DFT results

Q: What does PET-MAD-S 1.6 (machine-learned potential) give for the (10-10) surface of w-BN [P63mc] (11.0 Å film)?
A: The surface energy is 2.19 J/m².

Task: estimate the GGA-PBE result for a (001) slab of baddeleyite (zirconium dioxide) (10.6 Å thick layer) (remark: doubtful: the cells may differ in a second way, such as a distortion that only some of them made, so their differences needn't come from the stated change).
Answer: electron affinity 3.18 eV
Measurements on ZrO2 (phase not stated) find an electron affinity of 2.5 eV.

Q: What does MACE-MPA-0+D3(BJ) (machine-learned potential) give for a 2D sheet of CdI2-type hafnium disulphide (3L)?
A: The cleavage energy is 0.37 J/m².

Q: What does r²SCAN give for a (001) slab of tetragonal cesium superoxide [I4/mmm, No. 139] (7.1 Å thick layer)?
A: The theoretical band gap is 0.00 eV.

Q: What does r²SCAN give for a (11-20) slab of rhombohedral LiBiO3 (lithium bismuthate) [R-3c, No. 167] (8.2 Å thick layer)?
A: The ionization energy is 7.58 eV.

Task: estimate the PBE+D3(BJ) result for a substitutional As impurity at the Se site (site 4 of 4) in monoclinic In3SbS2Se4 [Cm, No. 8] (dopant: As, 25%).
Answer: lattice constant a 6.844 Å, lattice constant b 3.909 Å, lattice constant c 18.38 Å, mean distance from the doped site to its 3 nearest neighbours 2.694 Å and change in volume per atom -2.110 %

Q: What does SevenNet-0 (machine-learned potential) give for Ba2ZrTiO6 [P4mm]?
A: The formation energy is -3.20 eV per atom.

Task: estimate the SCAN result for a (001) slab of rock-salt magnesia (10.5 Å thick layer).
Answer: electron affinity 1.28 eV
Experiment gives MgO (Fm-3m) an electron affinity of 1 eV.

Task: estimate the DFT-LDA result for a substitutional Al impurity at the Si site (site 2 of 7) in monoclinic Ge5Si7 [Cm, No. 8] (dopant: Al, 7.14%).
Answer: theoretical widest gap near the Fermi level 0.400 eV and theoretical gap between filled and empty levels 0.000 eV

Task: estimate the PBE+D3(BJ) result for a 2D sheet of hexagonal GaS (gallium(II) sulfide) [P-6m2, No. 187] (4L).
Answer: mean distance to the nearest neighbour 2.355 Å, height between the outermost atoms 27.70 Å and mean spacing of the layers 7.678 Å

Q: What does r²SCAN give for a neutral Ge-on-Si antisite (site 5 of 10) in GeSi5 [Cm] (36-atom cell)?
A: The mean outward shift of the defect site's first shell of neighbours is 0.033 Å and the largest shift of a host atom is 0.040 Å.

Task: estimate the MACE-MPA-0 (machine-learned potential) result for LiAg2 [P2/m].
Answer: shear modulus (Hill average) 16.25 GPa and Young's modulus (Hill average) 43.86 GPa

Task: estimate the GGA-PBE result for the (010) surface of In2GaSb2As [Cm] (9.0 Å film).
Answer: mean distance to the nearest neighbour 2.619 Å, distance between the film's outermost nuclei 7.491 Å and shortest distance between two atoms 2.451 Å

Q: What does DFT-LDA give for the (110) surface of Pt [Fm-3m] (8.4 Å film) (remark: doubtful: it includes the strain energy of another functional's geometry)?
A: The surface energy is 2.56 J/m².
Experimentally, Pt (Fm-3m) has a mean surface energy of 2.28 J/m² (solid at melting point).

Task: estimate the r²SCAN result for a substitutional Zr impurity at the Bi site in rhombohedral Li2NbBiO6 [R3, No. 146] (on 1 of 4 sublattice sites) (remark: doubtful: it includes the strain energy of another functional's geometry).
Answer: substitution energy -6.72 eV

Task: estimate the GGA-PBE result for rhombohedral In2Ga2As3Sb [R3m, No. 160] (remark: doubtful).
Answer: density of states within about 0.4 eV of the Fermi level 0.044 states/eV per atom

Task: estimate the HSE06@PBE result for a (010) slab of orthorhombic ordered Ge0.5Sn0.5O2 [Cmmm, No. 65] (13.1 Å thick layer).
Answer: ionization energy 8.79 eV

Q: What does PBE+D3(BJ) give for monoclinic ordered MoSe0.5S1.5 [Cm, No. 8]?
A: The volume is 17.9 Å³ per atom.

Q: What does RPBE give for monoclinic Na2Bi2S3Te [Cm, No. 8]?
A: The hole mass (harmonic mean over directions) is 0.753 m_e.

Q: What does HSE06@PBE give for zinc-blende beryllium sulphide?
A: The theoretical band gap is 4.06 eV.
When it is measured, the band gap is 5.5 eV.

Q: What does HSE give for a (100) slab of orthorhombic Mg6SiGe2 [Immm, No. 71] (4.5 Å thick layer)?
A: The ionization energy is 3.94 eV.

Task: estimate the GGA-PBEsol result for a (010) slab of monoclinic InAlPAs [Cc, No. 9] (4.1 Å thick layer).
Answer: electron affinity 3.74 eV

Q: What does GGA-PBE give for the (11-20) surface of Sc2O3 [R-3] (8.1 Å film)?
A: The theoretical band gap is 3.67 eV.
Experimentally, bulk Sc2O3 (Ia-3) has a band gap of 6.3 eV.

Task: estimate the r²SCAN+D3(BJ) result for monoclinic ordered In0.5Ga0.5Se [Cm, No. 8].
Answer: theoretical band gap 1.23 eV

Q: What does GGA-PBE give for trigonal InGa2PAs2 [P3m1, No. 156]?
A: The lattice constant a is 4.107 Å and the lattice constant c is 10.12 Å.

Task: estimate the rev-vdW-DF2 result for a (001) slab of C49 titanium disilicide (12.5 Å thick layer).
Answer: density of states within about 0.2 eV of the Fermi level 0.292 states/eV per atom

Q: What does GGA-PBE give for wurtzite indium(III) phosphide [P6_3mc, No. 186]?
A: The volume is 26.4 Å³ per atom.
Experimentally, InP (F-43m) has a volume of 25.03 Å³/atom (diffraction).

Q: What does GGA-PBE give for O substituting for N (site 4 of 6) in Sc3Ga2AlN6 [Cm] (1 in 18)?
A: The theoretical widest gap near the Fermi level is 2.079 eV and the theoretical gap between filled and empty levels is 0.000 eV.

Task: estimate the r²SCAN result for a substitutional F impurity at the O site (site 3 of 3) in a sheet of SbAsO4 (on 1 of 16 sublattice sites).
Answer: net spin moment of the cell 1 μB and largest spin moment on one atom 0.248 μB

Task: estimate the HSE06@PBE result for Hg3AsSe3SI [P63mc].
Answer: theoretical smallest direct gap 2.151 eV

Q: What does GGA-PBEsol give for a (110) slab of orthorhombic OsRuB4 [Pmm2, No. 25] (9.7 Å thick layer)?
A: The work function is 5.47 eV.

Q: What does GGA-PBE give for a (110) slab of zinc-blende hafnium monocarbide (10.7 Å thick layer)?
A: The mean distance to the nearest neighbour is 2.140 Å, the distance between the film's outermost nuclei is 8.799 Å and the shortest distance between two atoms is 2.108 Å.